DFT results

Crystal	Symmetry	System	Theory	Remark	Result	measured
Mg5S4Te	I-4m2	+2% biaxial strain in the (001) plane, other dimensions held	HSE06 hybrid DFT	-	calculated smallest direct gap 2.801 eV	-
BeTe	F-43m	-0.75% uniaxial strain along [110]	HSE06 hybrid DFT	without LO-TO splitting	highest zone-center phonon 480 cm-1	BeTe (F-43m): highest zone-centre phonon 461 cm⁻¹ (film, Raman scattering)
Pt2NiSi6	P-3m1	-	r2SCAN meta-GGA	-	density 7.567 g/cm³; mean distance to the nearest neighbour 2.397 Å; lattice constant a 3.994 Å; lattice constant c 9.805 Å; mean distance from the Pt site to its 8 nearest neighbours 2.482 Å	-
MnCo	Pm-3m, No. 221	-	HSE06 hybrid DFT	doubtful	volume 14.2 Å³/atom	-
Li3WO3F3	R3, No. 146	-	HSE06 hybrid DFT	-	calculated band gap 6.41 eV	-
LaMn2Si2	I4/mmm, No. 139	-	DFT (PBEsol)	-	volume 16.5 Å³/atom	volume 17.96 Å³/atom (diffraction)
PtNi2Al	I-4m2	-	RPA@PBEsol	doubtful: it includes the strain energy of another functional's geometry	formation energy -0.55 eV/atom	-
VWCr2	Fm-3m, No. 225	-	SOGGA	-	volume 12.7 Å³/atom	-
Nb2TaMo	Pmmm, No. 47	-	vdW-DF2	-	volume 18.5 Å³/atom	-
KTl2InF4	Pm	-	r2SCAN meta-GGA	-	lowest optical phonon at the zone centre (negative if imaginary) -92.53 cm⁻¹; mean electronic relative permittivity 3.885; long-wavelength refractive index (mean over directions) 1.971	-
BeCdHgSe3	P3m1, No. 156	-	HSE06 hybrid DFT	-	calculated band gap 1.26 eV	-
Mg6Pd2Cu	P-3m1, No. 164	-	TM	-	formation energy -0.28 eV/atom	-
Rh3As2	P-3m1, No. 164	-	rMS-RPBEl	-	formation energy -0.35 eV/atom	-
InAl4P4Sb	R3m, No. 160	-	rev-vdW-DF2	-	calculated smallest direct gap 0.718 eV	-
Ga2STe2	Imm2, No. 44	-	PET-OMAD-S (machine-learned potential)	-	volume 27.7 Å³/atom	-
MgSe2	R-3m, No. 166	ε_biax = +3.6% in the (0001) plane, all other strains zero	DFT (PBEsol)	-	lowest optical phonon at the zone centre (negative if imaginary) 77.75 cm⁻¹	-
SnC2O4	C2/c	-	rVV10	-	volume 13.5 Å³/atom	-
TiPdGeSi	Pmn2_1, No. 31	-	vdW-DF-cx	doubtful: it includes the strain energy of another functional's geometry	formation energy -0.46 eV/atom	-
Al6N5P	P31m, No. 157	(0001) in-plane biaxial strain of +2.4%	DFT-LDA	-	calculated smallest direct gap 2.993 eV	-
CsCl-type CoSi	Pm-3m	-	WC	-	calculated band gap 0.00 eV	-
zinc-blende nickel mononitride	-	-	HSE06 hybrid DFT	-	density of states within about 0.2 eV of the Fermi level 0.643 states/eV per atom; mean Fermi velocity 7.053 10⁵ m/s	-
Ba4NiPt	P2/m, No. 10	-	SevenNet-0 (machine-learned potential)	-	highest zone-centre vibration of the computed cell 105.3 cm⁻¹; energy of mixing from Ba2Pt and Ba2Ni in the R-3m structure 3.488 meV/atom	-
Ta2Nb3VC6	P3m1, No. 156	-	MACE-MPA-0 (machine-learned potential)	-	formation energy -0.54 eV/atom	-
Nb4Cr	I4/m	-	DFT (PBEsol)	-	calculated band gap 0.00 eV	-